Ca2Zn3Ge (calcium zinc germanide) (P6/mmm) by r2SCAN => ΔE_f -0.42 eV per atom
Gd2C6P (P-3m1) by r2SCAN => magnetic moment per atom 0.00 μB/atom
NiFeF6 (P4/mmm) by r2SCAN+U => mass density 3.48 g/cm^3, signed distance to the hull of all other phases (positive above) 68 meV per atom, electronic density of states at the Fermi level N(E_F) 0.12 per eV per atom
intermetallic Eu2RhPd (Amm2) by PBE => magnetic moment per atom 3.34 μB/atom
Li3Ca3SbAs2 (P-62m) by r2SCAN => computed smallest direct gap 1.30 eV
Ca4SeS3 (Cmmm) by r2SCAN => computed smallest direct gap 2.66 eV
Pa (I4/mmm), no spin by r2SCAN => incompressibility 100 GPa [experiment: Pa (Pa-I, body-centered tetragonal, I4/mmm): bulk modulus = 118 GPa (298 K, isothermal, Birch-Murnaghan fit, high-pressure X-ray diffraction)]
intermetallic LiTaRhIn (F-43m) by HSE06 => computed smallest direct gap 1.83 eV
SrCrO2 (strontium chromium oxide) (Cmcm) by r2SCAN+U+rVV10 => volume 14.6 Å3/atom
Th2VS5 (thorium vanadium sulfide) (Pbam) by r2SCAN => mass density 6.80 g/cm^3, cohesive energy (E_coh) 5.87 eV per atom
Ti4Co2N (Fd-3m) by r2SCAN => ΔE_f -0.82 eV per atom
cubic MoLiCsO4 by r2SCAN0 => computed band gap E_g 7.19 eV [experiment: optical gap = 4.2 eV (single crystal, optical absorption edge)]